First-principles data

At the Stillinger-Weber (force field) level, ordered Cd0.5Zn0.5S (space group No. 156) (-2% (11-20) biaxial strain) (remark: without LO-TO splitting) shows a maximum zone-center phonon frequency (no LO-TO splitting) of 470 cm⁻¹.
According to r²SCAN+rVV10, SnMoS3Se (space group No. 156) (at p = 6 GPa) (remark: doubtful: the gap is so narrow that the bands may be crossed or inverted) has a calculated E_gap of 0.1 eV.
According to DFT (PBEsol), NbZrTi2O8 (space group No. 115) has an a-axis lattice constant of 3.467 angstrom, a c of 10.20 angstrom, a ρ_calc of 5.522 g cm⁻³ and an average nearest-neighbor distance ⟨d_NN⟩ of 1.971 angstrom.
According to PW91, SrCaZr2O6 (space group No. 25) has a calculated E_gap of 3.3 eV.
At the r2SCAN meta-GGA level, ZrWMo2N4 (space group No. 10) (+3% uniaxial deformation along [010]) shows an average DOS within approximately ±0.2 eV of the Fermi level of 0.446 states/eV per atom, a strain energy E_s of 11.05 meV/atom and a stress along the uniaxial loading direction (positive for tension) of 11.14 GPa.
At the DFT (PBE) level, CoPtAl2 (space group P4/mmm) shows a net spin moment of 0.2 μB/atom.
According to RPBE, ZnAl2ZrN4 (space group No. 6) (at p = 9 GPa) (remark: doubtful) has an orientationally averaged effective hole mass (harmonic average) of 1.988 mₑ.
According to DFT (PBE), proustite (silver orthothioarsenite) has a formation enthalpy of -0.1 eV per atom. Experimentally, Ag3AsS3 (R3c) has a formation enthalpy of -111 kJ/mol (by high-temperature calorimetry).
At the HSE06@PBE level, YAl3O6 (space group No. 146) (-2.4% uniaxial deformation along [0001]) shows a calculated direct gap E_g,dir of 6.893 eV.
At the DFT (PBE) level, HfZr3O8 (space group Cmmm) shows a calculated E_gap of 3.4 eV.
At the HSE03 level, a two-dimensional structure of dibismuth tritelluride (Bi2Te3) shows an electron affinity (EA) of 4.3 eV.
According to MACE-MPA-0 (machine-learned potential), Fe3CoNi8 (space group No. 47) (-0.75% (100) biaxial strain) has a strain energy E_s of 1.128 meV/atom and a mean biaxial stress (tension positive) of -2.204 GPa.